Crystal	Space group	Case	experimental value	Functional	Remark	Result
ordered Si0.5Ge0.25Sn0.25 (11-20)	R3m, no. 160	8.1 Å film, hydrogen-capped	-	PBEsol	-	ionization energy 4.6 eV
SnZrS4	P3m1, no. 156	substitutional Al on the Sn site, 1 in 4	-	LDA	doubtful: it includes the strain energy of another functional's geometry	energy of substitution -0.6 eV
Ge2SiC3	Cm, no. 8	neutral Si-on-C antisite defect (site 3 of 3), 36-atom cell	-	r2SCAN	-	calculated widest DOS gap near the Fermi level EF 0.344 eV; calculated gap between the highest occupied and lowest unoccupied levels 0.344 eV
Ir2SbAsS2	P21	-	-	PET-OMAD-S+D3(BJ) (machine-learned potential)	-	volume 17 Å³ per atom
rutile-type CaBr2 (001)	-	8.8 Å film	-	MACE-MPA-0 (machine-learned potential)	-	surface energy per unit area 0.3 J m⁻²
Pb5S4Se	Immm	-	-	LDA	doubtful: the gap is so narrow that the bands may be inverted	hole effective mass (harmonic mean over directions) 0.094 m0
AlMg (001)	Fd-3m, no. 227	8.5 Å film	-	LDA	doubtful: the k-mesh, or the interpolation on it, may be too coarse	electron work function 4.1 eV
ordered SnS1.5Se0.5	Imm2, no. 44	substitutional As on the Se site, 1 in 4	-	LDA	doubtful	net μ_spin per cell 0.332 μ_B; maximum local spin moment 0.068 μ_B
Cu2Sb-type MnAlGe	P4/nmm	-	net moment 0.567 μB/atom (extrapolated to 0 K, by magnetisation measurements, on a single crystal)	PBE	-	magnetization M 0.6 μB/atom
Ta3Se5S	-	sheet	-	PBEsol	-	electron work function 5.6 eV
SnTi2O6	C2	-	-	LAK	doubtful: it includes the strain energy of another functional's geometry	enthalpy of formation -2.7 eV/atom
AlGaInAs3 (010)	Cm, no. 8	6.2 Å film	-	HSE06@PBE	-	E_vac − E_CBM 4.4 eV
Ca2Ag7	Cmcm	(001) surface, 21.4 Å film	-	SCAN	-	electron work function 4.0 eV
rock-salt AgCl (110)	-	21.2 Å film	AgCl (Fm-3m): ionisation energy 6 eV (photoemission threshold)	PBEsol	-	ionization energy 5.5 eV
Co2AsSb	Cm	-	-	SevenNet-0 (machine-learned potential)	-	enthalpy of formation -0.2 eV/atom
Zn3HgMgS5	Cm, no. 8	neutral Zn monovacancy (site 1 of 3), 30-atom cell	-	PBE	doubtful: the moment doesn't fit the electron count, so bands are partly filled on this k-mesh	net μ_spin per cell 0.997 μ_B; maximum local spin moment 0.131 μ_B
Sn2Zn3MgSi2N8	C2, no. 5	-	-	PBE	-	volume 12 Å³ per atom
ordered As2S1.5Se1.5	Cm, no. 8	2D sheet, 2 layers	-	HSE06@PBE	-	calculated lowest direct bandgap 1.401 eV
SnO2	-	(110) slab, about 7 Å thick, with Hf for the outermost Sn	-	PBE	-	ionization energy 6.1 eV
NbCr2Ta3C6	Pmm2, no. 25	-	-	LDA	doubtful: it includes the strain energy of another functional's geometry	Ta5NbC6–Cr5NbC6 mixing energy (Pmmm endmembers as reference) 47.25 meV atom⁻¹
AuCu4	R-3m	(10-11) surface, 4.6 Å film	Cu0.8Au0.2 (alloy): mean surface energy 1.16 J/m² (1123 K)	EAM (force field)	-	surface energy per unit area 1.5 J m⁻²
Sn2V (010)	Fddd, no. 70	9.5 Å film	-	PBEsol	-	density of states N(E) averaged over approximately EF ± 0.2 eV 0.793 states/eV per atom
t-HfO2	-	substitutional Ta on the Hf site, 1 in 8	-	PBE	-	unit-cell parameter a 3.591 Å; c lattice constant 5.201 Å; ΔV_atom/V_atom -0.411 %
Y3In3Al2N8	Cm	-	-	SevenNet-0+D3(BJ) (machine-learned potential)	-	K0 166 GPa